Formula & Space group & Case & Functional & Remark & Result & experiment \\
\hline
Ba1 O6 Sr1 Ti2 & Pm & under uniaxial strain of -1.5% in the [100] direction & rigid-ion Morse (force field) & doubtful & mean atomic volume 12 A^3/atom & - \\
Nb1 P1 & I41md & +3% uniaxial deformation along [001], cell otherwise fixed & optB88-vdW & without LO-TO splitting & highest phonon wavenumber at q = 0 (without LO–TO splitting) 362 cm-1 & unstrained Nb1 P1 (I41md): highest zone-centre phonon = 391 cm⁻¹ (single crystal, Raman at room temperature) \\
Cs2AlGaS4 & C2 & -1.2% biaxial strain in the (001) plane & r2SCAN meta-GGA & - & hole eff. mass (directional harmonic avg.) 2.031 m_e; E(ε) − E(0) 1.088 meV atom⁻¹; avg. in-plane stress (+ = tension) -0.395 GPa & - \\
B2 Ba1 O6 Zr1 & R-3 & (0001)-plane biaxial strain: -3% & PW91 & doubtful & average electron effective mass 1.51 m_e & - \\
In1 Ti1 & Pm-3m & - & vdW-DF-cx & doubtful & density of states within about 0.2 eV of the Fermi energy 1.492 states/eV per atom; largest atomic spin magnetic moment 0.000 μ_B & - \\
Mo1 Nb1 P4 Ta2 & Pm & - & PET-OMat-S (machine-learned potential) & - & lowest zone-center optical phonon frequency (negative if imaginary) 108.2 cm-1 & - \\
Hf1 O6 Sr2 Zr1 & P4/mcc & - & DFT (PBEsol) & - & energy relative to the I4/m ordering 0.090 meV atom⁻¹ & - \\
Mo1 S2 & - & 2D slab, uniaxial strain εxx = +0.75%, x ∥ shortest lattice vector & PW91 & - & calculated Eg 1.5 eV & - \\
wurtzite GaAs & - & (0001)-plane biaxial strain: -1.5% & DFT (PBE) & without LO-TO splitting & highest phonon wavenumber at q = 0 (without LO–TO splitting) 263 cm-1 & GaAs (P63mc): highest zone-centre phonon = 267 cm⁻¹ (nanostructure, Raman scattering at room temperature) \\
Hg3 Se1 Te2 & P3m1 & - & PET-OMat-S+D3(BJ) (machine-learned potential) & - & VRH shear modulus G 12.41 GPa; Young's modulus (Voigt–Reuss–Hill average) 33.79 GPa; c11 62.05 GPa; c12 31.10 GPa; c13 28.12 GPa; c33 67.40 GPa & - \\
ZrAl & P4/mmm & - & DFT (PBEsol) & - & density of states within about 0.2 eV of the Fermi energy 0.751 states/eV per atom; average electron speed at the Fermi level 4.903 10⁵ m/s; VRH shear modulus G 57.98 GPa; Young's modulus (Voigt–Reuss–Hill average) 148.0 GPa; c11 168.8 GPa; c12 83.06 GPa & - \\
C1 Hf1 N1 Ti1 & I-4m2 & - & MS2 & - & density of states within about 0.2 eV of the Fermi energy 0.290 states/eV per atom & - \\
Mg1 O2 Zn1 & P3m1 & -4.5% (0001) biaxial strain, out-of-plane dimension fixed & DFT (PBEsol) & - & εs 7 & - \\
zinc-blende GaP & - & - & r2SCAN meta-GGA & - & length of lattice vector a 5.450 Å; density 4.131 g/cm^3; average nearest-neighbour interatomic distance 2.360 Å & a = 5.449 Å (zincblende, 298 K), density = 4.138 g/cm³ (cubic, 300 K) \\
CsCl-type HfRu & - & - & r2SCAN meta-GGA & - & mean atomic volume 17 A^3/atom & volume = 16.90 Å³/atom (diffraction) \\
Hf2 O8 Si1 Sn1 & I-4m2 & (100)-plane biaxial strain: +3% & r2SCAN+D3(BJ)-ATM & - & mean atomic volume 12 A^3/atom & - \\
O3 Si1 Zn1 & C2/m & (010)-plane biaxial strain: -1.6% & DFT (PBE) & - & length of lattice vector a 12.12 Å; lattice constant b 2.886 Å; c-axis lattice parameter 5.727 Å; density 4.873 g/cm^3; average nearest-neighbour interatomic distance 1.769 Å; shortest Zn–neighbor distance in the first coordination shell 1.908 Å & unstrained O3 Si1 Zn1 (amorphous): density = 3.86 g/cm³ (glass) \\
Al1 Ga1 N2 & P3m1 & (10-10)-plane biaxial strain: -0.8% & PET-MAD-S 1.6 (machine-learned potential) & - & E(ε) − E(0) 1.711 meV atom⁻¹; avg. in-plane stress (+ = tension) -3.223 GPa & - \\
Hf1 O8 Si1 Zr2 & P-4m2 & - & DFT (PBEsol) & doubtful & hole eff. mass (directional harmonic avg.) 1.343 m_e & - \\
Cd1 O2 Zn1 & Pmc21 & (010)-plane biaxial strain: +0.75% & PBE+D3(BJ) & without LO-TO splitting & highest phonon wavenumber at q = 0 (without LO–TO splitting) 540 cm-1 & - \\
Al2 Ba1 S6 Zr1 & I-42m & - & HSE06@PBE & - & calculated direct gap Eg,dir 1.419 eV & - \\
Ge1 Hf1 O7 Sc2 & Cm & (001)-plane biaxial strain: +2% & r2SCAN meta-GGA & doubtful & hole eff. mass (directional harmonic avg.) 3.136 m_e & - \\
Bi1 Cu1 F4 & R-3m & under 10 GPa pressure & PET-OMat-S (machine-learned potential) & - & mean atomic volume 13 A^3/atom & - \\
Hf1 N2 Zr1 & Pmma & - & PET-OMat-S (machine-learned potential) & - & mean atomic volume 12 A^3/atom & - \\